We ran GGA-PBEsol on Mg₂GeSiO₆ (R3) (remark: without LO-TO splitting) and found that its top zone-centre optical mode is 729 cm^-1.
We ran SCAN on a sheet of MoSe2 (remark: without LO-TO splitting) and found that its top zone-centre optical mode is 350 cm^-1.
We ran MACE-MPA-0 (machine-learned potential) on wurtzite zinc monoxide (P6₃mc) (remark: without LO-TO splitting) and found that its top zone-centre optical mode is 504 cm^-1. Experimentally, ZnO (P63mc) has a highest zone-centre phonon of 552 cm⁻¹ (the silent B1 mode, at 10 K, by inelastic neutron scattering, on a single crystal).
When Pt₄Mn₃Al (Im3̄m) is calculated with GGA-PBEsol (remark: not the ground state; without LO-TO splitting), the top zone-centre optical mode is 255 cm^-1.
We ran PET-OMAD-S (machine-learned potential) on a sheet of GeS (remark: without LO-TO splitting) and found that its top zone-centre optical mode is 350 cm^-1.
When Na₃Cu₅O₄ (Cm) is calculated with MACE-MPA-0 (machine-learned potential) (remark: without LO-TO splitting), the top zone-centre optical mode is 629 cm^-1.
We ran GGA-PBE on InAlPAs (P3m1) (+4.5% uniaxial strain along [11-20]) (remark: without LO-TO splitting) and found that its top zone-centre optical mode is 361 cm^-1.
When GeZrO4 (P-4m2) is calculated with MACE-MPA-0 (machine-learned potential) (remark: without LO-TO splitting), the top zone-centre optical mode is 670 cm^-1. As measured, GeZrO4 (I41/a) has a highest zone-centre phonon of 802 cm⁻¹ (powder, Raman spectroscopy).
When Al₄PAs₂Sb (Pm) ((010) biaxial strain, ε∥ = -2.25%, ε⊥ = 0) is calculated with GGA-PBEsol (remark: without LO-TO splitting), the top zone-centre optical mode is 440 cm^-1.
We ran GGA-PBE on AgS (F4̄3m) (remark: without LO-TO splitting) and found that its top zone-centre optical mode is 193 cm^-1.
We ran GGA-PBE on In₃PAs₂ (Imm2) (remark: without LO-TO splitting) and found that its top zone-centre optical mode is 293 cm^-1.
When AuBiO₂ (P4mm) is calculated with GGA-PBE (remark: without LO-TO splitting), the top zone-centre optical mode is 359 cm^-1.
We ran GGA-PBE on zinc germanium dinitride (ZnGeN₂) (R3m) (remark: without LO-TO splitting) and found that its top zone-centre optical mode is 743 cm^-1. As measured, ZnGeN2 (Pna21) has a highest zone-centre phonon of 785.9 cm⁻¹ (single crystal, polarized micro-Raman).
We ran GGA-PBE on Ge₃Si₃N₈ (P6̄) (biaxial ε∥ = +0.5%, (0001) plane) (remark: without LO-TO splitting) and found that its top zone-centre optical mode is 949 cm^-1.
We ran GGA-PBEsol on Sn₂GeP₄ (P2₁/m) (remark: without LO-TO splitting) and found that its top zone-centre optical mode is 390 cm^-1.
We ran SevenNet-l3i5 (machine-learned potential) on CaCdGeP₂ (P6₃mc) (uniaxial [112̄0] strain of -2%) (remark: without LO-TO splitting) and found that its top zone-centre optical mode is 270 cm^-1.